DFT results

[PET-OMAD-S (machine-learned potential)] AuTe2I (Pmma): volume = 29.9 Å3/atom; vs measured: volume = 30.24 Å³/atom (diffraction)
[PET-OMat-S+D3(BJ) (machine-learned potential)] Sn3GeS2Se6 (P-3m1): volume = 24.0 Å3/atom
[GGA-PBEsol] AlGaNSb (P3m1): volume = 18.6 Å3/atom
[TPSS] cubic strontium hafnate (Pm-3m): volume = 14.1 Å3/atom
[RPBE] GaPSe4 (I-4), biaxially strained by -3.6% in the (001) plane: volume = 29.3 Å3/atom
[MACE-MPA-0 (machine-learned potential)] B2 HgCa: volume = 27.5 Å3/atom
[MACE-MPA-0 (machine-learned potential)] cubic HfO2 (Fm-3m): volume = 10.9 Å3/atom; vs measured: volume = 11.15 Å³/atom (diffraction)
[GGA-PBEsol] wurtzite LiF (P63mc), -1% biaxial strain in the (11-20) plane: volume = 9.9 Å3/atom; vs measured: unstrained LiF (Fm-3m): volume = 8.17 Å³/atom (diffraction)
[GGA-PBE] Ge5C (P-62m), +2% biaxial strain in the (0001) plane: volume = 20.0 Å3/atom
[GGA-PBE] body-centered cubic gold: volume = 18.0 Å3/atom; vs measured: Au (Fm-3m): volume = 16.96 Å³/atom (diffraction)
[rigid-ion Morse (force field)] BTO (Pm), biaxially strained by +1.5% in the (001) plane (remark: doubtful): volume = 13.0 Å3/atom; vs measured: unstrained BaTiO3 (R3m): volume = 12.85 Å³/atom (diffraction)
[r²SCAN] diamond-cubic Ge (Fd-3m): volume = 22.8 Å3/atom; vs measured: volume = 22.64 Å³/atom (298 K, diffraction)
[GGA-PBEsol] Re2Cr (P-3m1): volume = 13.7 Å3/atom
[MACE-MPA-0 (machine-learned potential)] sodium iron trifluoride (Cmcm), biaxially strained by +0.5% in the (010) plane: volume = 12.9 Å3/atom; vs measured: unstrained NaFeF3 (Cmcm): volume = 11.95 Å³/atom (300 K, diffraction)
[GGA-PBE] ZnSnTe2 (P4/mmm): volume = 26.5 Å3/atom
[PET-OMat-S (machine-learned potential)] Pb5Ge2Si5 (P3m1): volume = 27.8 Å3/atom
[GGA-PBE] GaIn5Sb6 (P3m1): volume = 35.5 Å3/atom
[CHGNet 0.3.0+D3(BJ) (machine-learned potential)] Mn2RbKF6 (Fm-3m), biaxially strained by +1.5% in the (001) plane: volume = 15.7 Å3/atom
[PET-MAD-S 1.6+D3(BJ) (machine-learned potential)] GaIn3Se2S2 (P3m1), biaxially strained by -3% in the (0001) plane: volume = 25.4 Å3/atom
[GGA-PBEsol] InSc2YN4 (Pmmm), biaxially strained by +3% in the (100) plane: volume = 12.9 Å3/atom
[GGA-PBE] Ti3Sn (Pm-3m), +0.75% uniaxial strain along [001]: volume = 18.1 Å3/atom
[PET-OMAD-S (machine-learned potential)] SnTiN2 (R-3m): volume = 12.1 Å3/atom
[GGA-PBEsol] NiCo2Fe3 (P4/mmm): volume = 11.0 Å3/atom
[PET-OMat-S (machine-learned potential)] Al8Co4Y (I4/mmm): volume = 14.3 Å3/atom
[PET-MAD-S 1.6+D3(BJ) (machine-learned potential)] AlGaCu2O4 (P-3m1): volume = 10.3 Å3/atom
[PET-OMat-S (machine-learned potential)] NiPd2Co (P3m1): volume = 13.3 Å3/atom
[PET-OMat-S (machine-learned potential)] Pb3ScB3 (R3m): volume = 23.3 Å3/atom
[GGA-PBEsol] Mg4SSeTe2 (Cm): volume = 28.5 Å3/atom
[PET-OMat-S+D3(BJ) (machine-learned potential)] tellurium dioxide (Pmc21): volume = 15.3 Å3/atom; vs measured: TeO2 (P41212): volume = 14.70 Å³/atom (diffraction)
[GGA-PBEsol] L12 Pt3Ti (Pm-3m), biaxially strained by +2.4% in the (001) plane: volume = 15.1 Å3/atom; vs measured: unstrained Pt3Ti (Pm-3m): volume = 14.80 Å³/atom (diffraction)
[GGA-PBE] ZnNiLa2O6 (R-3): volume = 11.9 Å3/atom
[PBE+D3(BJ)] VTiS2Se2 (P2/m): volume = 18.2 Å3/atom